First-principles data

When LiDySe2 in R-3m, no. 166 is calculated with MACE-MPA-0 (machine-learned potential), the volume is 23 Å³/atom.
When CdZnO2 in R3m, no. 160 is calculated with DFT (PBEsol), the volume is 14 Å³/atom.
When Cs2PNO6 in Pm, no. 6 is calculated with DFT (PBEsol), the volume is 22 Å³/atom.
When B1 ScN is calculated with SCAN, the volume is 11 Å³/atom. When ScN (Fm-3m) is measured, the volume is 10.94 Å³/atom (diffraction).
We ran DFT (r2SCAN) on W2PtSi3 in Cm, no. 8 and found that its volume is 14 Å³/atom.
When ZrNb3Al2C2 in P3m1, no. 156 (at 1.5 GPa) is calculated with DFT (r2SCAN), the volume is 15 Å³/atom.
We ran DFT (PBEsol) on PbZrO2Se in P4/mmm, no. 123 (at 10 GPa) and found that its volume is 17 Å³/atom.
When GaO in R3m is calculated with DFT (PBE), the volume is 14 Å³/atom.
We ran PET-OMat-S (machine-learned potential) on CoPtPdNi in Pm, no. 6 (ε_biax = +1% in the (001) plane) and found that its volume is 13 Å³/atom.
When half-Heusler ScNiSb is calculated with DFT (PBEsol), the volume is 18 Å³/atom.
We ran DFT (PBEsol) on TiAg3Al8 in C222, no. 21 and found that its volume is 18 Å³/atom.
When tetragonal WSi2 is calculated with DFT (PBE), the volume is 14 Å³/atom. In the lab, it shows a volume of 13.48 Å³/atom (diffraction).
We ran DFT (r2SCAN) on Pb3Si in P-4m2 and found that its volume is 36 Å³/atom.
When Sn2Si3Ge5 in R3m, no. 160 (uniaxial strain ∥ [0001]: -0.75%) is calculated with GFN1-xTB (tight binding), the volume is 25 Å³/atom.
We ran optB88-vdW on WTa3SeTe7 in Pm, no. 6 and found that its volume is 27 Å³/atom.
We ran MEAM (force field) on β-TiPt (at 3 GPa) and found that its volume is 16 Å³/atom. Experimentally, TiPt (Pm-3m) at ambient pressure has a volume of 16.26 Å³/atom (diffraction).